* delafossite AgAlO₂ (space group R3̄m), under biaxial strain of +1.6% in the (0001) plane: PBEsol volume per atom 11 Å³ per atom; vs experiment: unstrained AgAlO2 (P63/mmc): volume = 11.09 Å³/atom (diffraction)